First-principles data

Q: What does r2SCAN give for NaLiCdTiO$_4$ (I-4) (-3% equibiaxial strain in (001))?
A: The lattice constant a is 4.858 Å, the lattice parameter c is 8.958 Å, the mass per unit volume is 3.993 g cm⁻³, the mean nearest-neighbour distance is 1.943 Å, the d$_{min}$(Li–first shell) is 1.993 Å and the maximum distance from Li to its first-shell neighbors is 1.993 Å.

Q: What does r2SCAN give for Cd$_4$Hg$_2$S$_3$TeSe$_2$ (Cm) (-1.2% equibiaxial strain in (001))?
A: The lattice constant a is 22.07 Å, the length of lattice vector b is 4.262 Å, the lattice parameter c is 7.111 Å, the mass per unit volume is 6.120 g cm⁻³, the mean nearest-neighbour distance is 2.576 Å and the d$_{min}$(Te–first shell) is 2.765 Å.

Task: estimate the r2SCAN result for LaScZn$_4$ (P6/mmm).
Answer: lattice constant a 4.381 Å, lattice parameter c 7.273 Å, mass per unit volume 6.117 g cm⁻³ and mean nearest-neighbour distance 2.730 Å

Task: estimate the r2SCAN result for HfZrV$_{10}$ (C2/m) (-1.6% equibiaxial strain in (001)).
Answer: lattice constant a 8.843 Å, length of lattice vector b 6.068 Å, lattice parameter c 6.919 Å, mass per unit volume 7.355 g cm⁻³, mean nearest-neighbour distance 2.532 Å and d$_{min}$(Zr–first shell) 2.681 Å

Q: What does r2SCAN give for ScZnGaO$_4$ (Imma)?
A: The lattice constant a is 5.967 Å, the length of lattice vector b is 6.118 Å, the lattice parameter c is 8.510 Å, the mass per unit volume is 5.218 g cm⁻³ and the mean nearest-neighbour distance is 2.002 Å.

Task: estimate the PBEsol result for Al$_2$BAs$_3$ (Imm2) (-0.5% equibiaxial strain in (100)).
Answer: lattice constant a 3.761 Å, length of lattice vector b 11.34 Å, lattice parameter c 5.432 Å, mass per unit volume 4.149 g cm⁻³, mean nearest-neighbour distance 2.207 Å and d$_{min}$(Al–first shell) 2.418 Å

Task: estimate the r2SCAN result for Mo2IrNi (Pmmm).
Answer: lattice constant a 2.706 Å, length of lattice vector b 3.881 Å, lattice parameter c 5.300 Å, mass per unit volume 13.21 g cm⁻³ and mean nearest-neighbour distance 2.621 Å

Task: estimate the r2SCAN result for Ca2SSe (P4/mmm) (-1.5% biaxial strain in the (001) plane).
Answer: lattice constant a 4.059 Å, lattice parameter c 5.858 Å, mass per unit volume 3.289 g cm⁻³, mean nearest-neighbour distance 2.870 Å, d$_{min}$(Ca–first shell) 2.870 Å and maximum distance from Ca to its first-shell neighbors 2.929 Å

Q: What does r2SCAN give for RhCu$_2$Ga (P4/mmm)?
A: The lattice constant a is 3.598 Å, the mass per unit volume is 9.836 g cm⁻³ and the mean nearest-neighbour distance is 2.544 Å.

Task: estimate the r2SCAN result for Co$_2$Si$_3$ (P-3m1).
Answer: lattice constant a 3.805 Å, lattice parameter c 4.611 Å, mass per unit volume 5.806 g cm⁻³ and mean nearest-neighbour distance 2.264 Å

Task: estimate the PBEsol result for Hf2ZrAlC4 (Pmmm).
Answer: lattice constant a 3.235 Å, length of lattice vector b 4.590 Å, lattice parameter c 6.398 Å, mass per unit volume 9.145 g cm⁻³ and mean nearest-neighbour distance 2.258 Å

Measurements on PtIn2 (Fm-3m) find a = 6.366 Å (cubic) and a density of 10.94 g/cm³ (damiaoite).
Task: estimate the r2SCAN result for fluorite-type PtIn$_2$.
Answer: lattice constant a 6.406 Å, mass per unit volume 10.73 g cm⁻³ and mean nearest-neighbour distance 2.774 Å

Task: estimate the r2SCAN result for InGa$_4$AlSb$_6$ (P3m1) (uniaxially strained by -1.5% along [11-20]).
Answer: lattice constant a 4.390 Å, lattice parameter c 21.59 Å, mass per unit volume 5.359 g cm⁻³, mean nearest-neighbour distance 2.665 Å, d$_{min}$(Sb–first shell) 2.645 Å and maximum distance from Sb to its first-shell neighbors 2.823 Å

Q: What does r2SCAN give for Ga$_4$NAs$_2$Sb (I-4)?
A: The lattice constant a is 5.513 Å, the lattice parameter c is 10.84 Å, the mass per unit volume is 5.690 g cm⁻³ and the mean nearest-neighbour distance is 2.203 Å.

Task: estimate the r2SCAN result for Ga$_3$AsSb$_2$ (I-4m2).
Answer: lattice constant a 4.231 Å, lattice parameter c 17.93 Å, mass per unit volume 5.460 g cm⁻³ and mean nearest-neighbour distance 2.572 Å

Task: estimate the r2SCAN result for Ta$_2$PtAl$_3$ (R-3m).
Answer: lattice constant a 5.148 Å, lattice parameter c 12.11 Å, mass per unit volume 11.43 g cm⁻³ and mean nearest-neighbour distance 2.645 Å

Task: estimate the r2SCAN result for BaGaSi (P4/nmm).
Answer: lattice constant a 4.651 Å, lattice parameter c 7.717 Å, mass per unit volume 4.677 g cm⁻³, mean nearest-neighbour distance 2.887 Å and mean separation ⟨d⟩ between silicon and its 4 closest neighbors 2.679 Å

Task: estimate the r2SCAN result for In$_3$P$_2$Sb (I-4m2) (at 1 GPa).
Answer: lattice constant a 4.307 Å, lattice parameter c 18.23 Å, mass per unit volume 5.185 g cm⁻³, mean nearest-neighbour distance 2.607 Å, d$_{min}$(In–first shell) 2.574 Å and maximum distance from In to its first-shell neighbors 2.764 Å

Experiment gives unstrained GeO2 (argutite (tetragonal), P42/mnm) a = 4.395, c = 2.852 Å. Experiment gives unstrained GeO2 (tetragonal, P42/mnm) a density of 6.24 g/cm³.
Q: What does r2SCAN give for rutile GeO2 (P42/mnm) (+1% uniaxial strain along [110])?
A: The lattice constant a is 4.436 Å, the lattice parameter c is 2.861 Å, the mass per unit volume is 6.175 g cm⁻³, the mean nearest-neighbour distance is 1.876 Å, the d$_{min}$(Ge–first shell) is 1.873 Å and the maximum distance from Ge to its first-shell neighbors is 1.931 Å.

Task: estimate the r2SCAN result for YTeF (C2/m).
Answer: lattice constant a 7.192 Å, length of lattice vector b 4.156 Å, lattice parameter c 10.12 Å, mass per unit volume 5.325 g cm⁻³, mean nearest-neighbour distance 2.712 Å and mean separation ⟨d⟩ between tellurium and its 4 closest neighbors 3.035 Å

Task: estimate the HSE06 result for KBiSTe (R3m).
Answer: lattice constant a 4.323 Å, lattice parameter c 23.63 Å, mass per unit volume 5.310 g cm⁻³ and mean nearest-neighbour distance 3.023 Å

Q: What does r2SCAN give for GaAlNP (R3m)?
A: The lattice constant a is 3.519 Å, the lattice parameter c is 17.36 Å, the mass per unit volume is 3.792 g cm⁻³, the mean nearest-neighbour distance is 2.033 Å, the d$_{min}$(Ga–first shell) is 2.117 Å and the maximum distance from Ga to its first-shell neighbors is 2.323 Å.

Task: estimate the r2SCAN result for BeCu$_2$Br$_4$ (I-42m).
Answer: lattice constant a 5.669 Å, lattice parameter c 10.37 Å, mass per unit volume 4.540 g cm⁻³ and mean nearest-neighbour distance 2.269 Å

Task: estimate the r2SCAN result for InGa$_4$P$_3$As$_2$ (R3m).
Answer: lattice constant a 3.978 Å, lattice parameter c 48.83 Å, mass per unit volume 4.737 g cm⁻³ and mean nearest-neighbour distance 2.395 Å

Q: What does r2SCAN give for Sc$_2$SeS (R-3m)?
A: The lattice constant a is 3.763 Å, the lattice parameter c is 18.61 Å, the mass per unit volume is 4.386 g cm⁻³ and the mean nearest-neighbour distance is 2.618 Å.

Q: What does r2SCAN give for GaAl$_3$N$_3$As (Pm) (uniaxially strained by -0.8% along [100])?
A: The lattice constant a is 5.326 Å, the length of lattice vector b is 3.326 Å, the lattice parameter c is 5.908 Å, the mass per unit volume is 4.246 g cm⁻³, the mean nearest-neighbour distance is 1.959 Å and the d$_{min}$(N–first shell) is 1.856 Å.

Task: estimate the r²SCAN+D3(BJ) result for Pt$_2$Se$_3$Te (P3m1) (uniaxially strained by +1% along [1-100]).
Answer: lattice constant a 3.846 Å, lattice parameter c 10.22 Å, mass per unit volume 9.633 g cm⁻³, mean nearest-neighbour distance 2.559 Å, d$_{min}$(Se–first shell) 2.534 Å and maximum distance from Se to its first-shell neighbors 2.569 Å

Task: estimate the r2SCAN result for CsRbInGaO$_4$ (I-4) (at 9 GPa).
Answer: lattice constant a 5.995 Å, lattice parameter c 7.291 Å, mass per unit volume 5.917 g cm⁻³, mean nearest-neighbour distance 2.101 Å, d$_{min}$(Cs–first shell) 2.787 Å and maximum distance from Cs to its first-shell neighbors 2.787 Å

Q: What does r2SCAN give for YSc2Pd3 (P4/mmm)?
A: The lattice constant a is 3.355 Å, the lattice parameter c is 10.14 Å, the mass per unit volume is 7.245 g cm⁻³ and the mean nearest-neighbour distance is 2.869 Å.

Q: What does r2SCAN give for Sn$_2$GeSi (Pmm2) (at 2 GPa)?
A: The lattice constant a is 4.194 Å, the length of lattice vector b is 4.250 Å, the lattice parameter c is 6.053 Å, the mass per unit volume is 5.205 g cm⁻³, the mean nearest-neighbour distance is 2.530 Å and the d$_{min}$(Si–first shell) is 2.461 Å.

In experiments on unstrained MgBi2O6 (P42/mnm), a = 4.826, c = 9.719 Å (powder).
Q: What does r2SCAN give for trirutile MgBi$_2$O$_6$ (uniaxially strained by +2% along [001])?
A: The lattice constant a is 4.811 Å, the lattice parameter c is 9.957 Å, the mass per unit volume is 7.758 g cm⁻³, the mean nearest-neighbour distance is 2.086 Å, the d$_{min}$(Mg–first shell) is 2.065 Å and the maximum distance from Mg to its first-shell neighbors is 2.109 Å.

Q: What does r2SCAN give for Pd$_2$InHf (Cmmm)?
A: The lattice constant a is 4.764 Å, the length of lattice vector b is 4.767 Å, the lattice parameter c is 6.381 Å, the mass per unit volume is 11.60 g cm⁻³, the mean nearest-neighbour distance is 2.830 Å and the mean separation ⟨d⟩ between hafnium and its 8 closest neighbors is 2.792 Å.